- D019 Ti3In (P63/mmc): LAK (remark: doubtful) density of electronic states g(E) within roughly 0.2 eV on either side of the Fermi level 0.696 states/eV per atom
- Sb2Se3 (C2/m): PBE+D3 (remark: doubtful: it includes the strain energy of another functional's geometry) E$_{form}$ -0.22 eV per atom [experiment: Sb2Se3 (orthorhombic, Pnma): formation enthalpy -127 kJ/mol]
- orthorhombic Ti$_2$WGe$_6$ (C222), +3% (001) biaxial strain: MACE-MPA-0 (machine-learned potential) energy relative to the unstrained structure 21.18 meV per atom, mean in-plane stress σ$_∥$ (positive = tensile) 6.881 GPa
- wurtzite MgTe (P6$_3$mc), +1.6% (11$\bar{2}$0) biaxial strain: GGA-PBE softest optical mode frequency at q = 0 (negative if unstable) 40.12 cm^-1, average ε$_∞$ 5.489, directionally averaged long-wavelength refractive index 2.343
- PdPtGeSi (Pm), -1.5% biaxial strain in the (100) plane: GGA-PBE lattice parameter a 5.813 Å, unit cell dimension b 3.584 Å, c 6.060 Å, D$_{calc}$ 10.58 g/cm³, mean nearest-neighbour (NN) spacing 2.463 Å, shortest Si–neighbor distance in the first coordination shell 2.430 Å
- orthorhombic PbHfO$_3$ (Pbam): GGA-PBE electron band mass 0.34 m_e
- rhombohedral Co$_2$Re$_2$O$_7$ (R$\bar{3}$m): PBE+U lattice parameter a 7.126 Å, c 17.44 Å
- wurtzite InSb, +3.6% axial strain along [11$\bar{2}$0] at fixed cross-section: GGA-PBE (remark: without LO-TO splitting) highest Γ-point phonon frequency 158 cm^-1 [experiment: unstrained InSb (zincblende, F-43m): highest zone-centre phonon 179.6 cm⁻¹ (300 K, polarized micro-Raman)]